Simulation summary

Within DFT-LDA, Pt4Pd6LiCu [I4/mmm, no. 139] is found to have a density of states within about 0.4 eV of the Fermi energy of 1.302 states/eV per atom. Within evGW0@r2SCAN, CdHgZn2S4 [Cm, no. 8] (+1.5% [010] uniaxial strain, lateral dimensions fixed) is found to have a computed VBM–CBM gap of 2.18 eV. As measured, unstrained ScCo2Sn (Fm-3m) has an ordered moment of 0.55 μB (for Co, magnetization at 5 K). ScCo2Sn [Fm-3m] (+1.5% biaxial strain in the (001) plane) was studied in LDA (VWN), where its density of states within about 0.2 eV of the Fermi energy equals 0.488 states/eV per atom, its ⟨vF⟩ equals 3.469 10⁵ m/s, its electron spin polarization in an energy window around EF equals 55.95 % and its highest spin moment of any atom equals 0.611 μ_B. Within DFT-LDA, TlAlS2 [I-4m2] (on the lattice of KAlS2) is found to have a computed VBM–CBM gap of 1.40 eV. Within HSE06 hybrid DFT, La3Zn2Si [Cmmm, no. 65] is found to have an E_f of -0.45 eV per atom. Within PET-MAD-S 1.6+D3(BJ) (machine-learned potential), LuHAt2 [P6_3/mmc, no. 194] (remark: without LO-TO splitting) is found to have a highest-frequency Γ mode without LO–TO splitting of 892 cm^-1. Within DFT (PBEsol), SrAgZn [Imm2, no. 44] is found to have an intrinsic resistivity at 300 K of 22.6 μΩ·cm. Rh4Sb3AsSe4 [R3, no. 146] was studied in SevenNet-l3i5+D3(BJ) (machine-learned potential), where its transverse wave speed cT in a polycrystalline solid equals 2.125 km/s and its elastic Debye temperature θD equals 266.3 K. Within r2SCAN meta-GGA, K2Li4AsSb [Pmm2, no. 25] is found to have a hole conductivity effective mass (directional harmonic mean) of 0.407 m_0. Within r2SCAN+SOC, YPt5 [F-43m] is found to have a volume per atom of 17.4 Å3/atom. Within HSE06 hybrid DFT, CaZrF6 [Fm-3m, no. 225] (same cell size and shape as CaTiF6) is found to have a computed VBM–CBM gap of 9.67 eV. Within PBE0-1/3, BiAlTe3 [P2_1/m, no. 11] (same cell size and shape as BiSbTe3) (remark: doubtful: the k-mesh, or the interpolation on it, may be too coarse) is found to have a computed VBM–CBM gap of 1.49 eV.